Calculated properties

ScAlO$_3$ (scandium aluminate) (R3c), (11$\bar{2}$0) surface, thickness t = 10.2 Å
functional: DFT-PBEsol
calculated smallest direct gap: 3.855 eV

body-centered cubic tungsten, (110) surface, thickness t = 8.9 Å
functional: rev-vdW-DF2
calculated band gap: 0.00 eV
experiment: bulk W (Im-3m): band gap = 0 eV (a metal, no gap)

chalcopyrite silver aluminium sulfide (I$\bar{4}$2d), (110) surface, thickness t = 6.0 Å
functional: PBEsol+D3(BJ)
ionization energy: 6.11 eV

GaS (gallium(II) sulfide) (R3m), 2D form, number of layers: 3
functional: PBE+D3(BJ)
ionization energy: 5.74 eV
experiment: GaS (P63/mmc): ionisation energy = 6.5 eV (ultraviolet photoemission in ultrahigh vacuum)

TiO$_2$ (titanium dioxide) (P3$_1$21), neutral titanium monovacancy ($\mathrm{V_{Ti}}$), 27 atoms/cell
functional: PBE0
calculated gap between filled and empty levels: 1.756 eV
net spin moment of the cell: 2 μB
largest spin moment on one atom: 0.363 μB

beta-silicon nitride, (0001) surface, thickness t = 4.4 Å
functional: DFT-HSE06
calculated smallest direct gap: 2.653 eV
experiment: bulk Si3N4 (c (cubic), Fd-3m): band gap = 4.8 eV

GeSb$_2$STe$_3$ (R3m)
functional: DFT (LDA)
remark: without LO-TO splitting
highest zone-center phonon frequency: 216 cm-1

Mg$_3$CuO$_4$ (Pm$\bar{3}$m)
functional: DFT-PBE
volume: 9.6 Å³/atom

Nb2SiC (P4/mmm), (110) surface, 7.3 Å film
functional: optB88-vdW
work function: 4.58 eV

LiInTe2 (P3m1), (11-20) surface, 6.8 Å film
functional: PET-MAD-S 1.6 (machine-learned potential)
surface energy: 0.27 J/m2

K$_2$AuAs (Cmcm)
functional: DFT-PBEsol
formation energy: -0.48 eV/atom

Mg$_2$TiGeO$_6$ (R3)
functional: DFT-PBEsol
mean electron effective mass: 1.41 m_e

BiSbTe3 (R3m), sheet, 2 layers
functional: DFT (LDA)
mean electron effective mass: 0.08 m_e

ordered Al$_{0.75}$In$_{0.25}$Sb$_{0.75}$As$_{0.25}$ (R3m)
functional: MACE-MPA-0 (machine-learned potential)
volume: 29.6 Å³/atom

Ni$_2$CuAl (Pmm2), (110) surface, thickness t = 6.2 Å
functional: DFT-PBEsol
work function: 4.90 eV

TiMoS$_2$Te$_2$ (P3m1), neutral titanium monovacancy ($\mathrm{V_{Ti}}$), 24-atom cell, μ$_i$ = μ$_i$(pure element)
functional: PET-MAD-S 1.6 (machine-learned potential)
remark: doubtful: it includes the strain energy of another functional's geometry
formation energy: 3.71 eV

HfZrC2 (P4/mmm), (110) surface, 9.4 Å film
functional: DFT-PBE
mean distance to the nearest neighbour: 2.287 Å
distance between the film's outermost nuclei: 7.039 Å
shortest distance between two atoms: 2.221 Å

W2Mo2Se7Te (P3m1), neutral W vacancy (site 2 of 2), 36-atom cell, from the pure elements
functional: PET-OMAD-S+D3(BJ) (machine-learned potential)
formation energy: 4.45 eV

YbGePI (R3m), 2D form, number of layers: 3
functional: rev-vdW-DF2
mean distance to the nearest neighbour: 2.770 Å
height between the outermost atoms: 20.72 Å
mean spacing of the layers: 7.890 Å

zinc-blende ZnO, (110) surface, thickness t = 11.5 Å
functional: DFT-PBE
ionization energy: 5.98 eV
experiment: ZnO (P63mc): ionisation energy = 7.47 eV

NaCl-type lutetium bismuthide, (001) surface, thickness t = 12.3 Å
functional: DFT-PBEsol
mean distance to the nearest neighbour: 3.033 Å
distance between the film's outermost nuclei: 9.605 Å
shortest distance between two atoms: 2.984 Å

MnBiSbTe$_4$ (R3m)
functional: PBE+D3(BJ)
volume: 29.8 Å³/atom

ordered HfSSe$_{0.5}$Te$_{0.5}$ (P3m1), neutral lithium at an interstitial site ($\mathrm{Li_{i}}$), 24-atom cell, μ$_i$ = μ$_i$(pure element)
functional: PET-OMAD-S (machine-learned potential)
remark: doubtful: it includes the strain energy of another functional's geometry
formation energy: -1.42 eV

ReMo$_3$Sb$_2$S$_4$ (Pm)
functional: DFT-PBE
density: 7.286 g/cm³
mean distance to the nearest neighbour: 2.452 Å
lattice constant a: 6.597 Å
lattice constant b: 3.162 Å
lattice constant c: 9.628 Å
β of the conventional cell: 106.3 °

PdZnAl (F$\bar{4}$3m), (110) surface, thickness t = 10.4 Å
functional: DFT-PBE
work function: 4.29 eV

ordered Al$_{0.5}$Ga$_{0.5}$As (Cm)
functional: DFT-r2SCAN
mean distance from Al to its 4 nearest neighbours: 2.455 Å

CsRbPtI$_6$ (F$\bar{4}$3m)
functional: DFT-HSE06
calculated band gap: 1.18 eV

L11 PtAg (R$\bar{3}$m)
functional: DFT-PBE
volume: 16.4 Å³/atom

MnTaSe$_2$Te$_2$ (P$\bar{6}$m2), nickel dopant on a manganese site ($\mathrm{Ni_{Mn}}$), sublattice concentration 1/4
functional: rVV10
remark: not the ground state
substitution energy: -0.07 eV

CsCl-type HfRu
functional: DFT-PBEsol
volume: 16.4 Å³/atom
experiment: volume = 16.77 Å³/atom (diffraction)

PtNiSi$_2$ (Pmc2$_1$), (010) surface, thickness t = 17.6 Å
functional: r2SCAN+rVV10+SOC
density of states within about 0.2 eV of the Fermi level: 0.412 states/eV per atom

MnFeNi (P3m1)
functional: MACE-MPA-0 (machine-learned potential)
volume: 11.1 Å³/atom